First-principles data

PBE+D3 predicts that beryllonite (NaBePO4) in P21/c has an ε(0) of 7.
PBE0 predicts that hexagonal Ni₂P has an average volume per atom of 11 Å^3/atom. In experiments on Ni2P (P-62m), the volume is 11.17 Å³/atom (diffraction).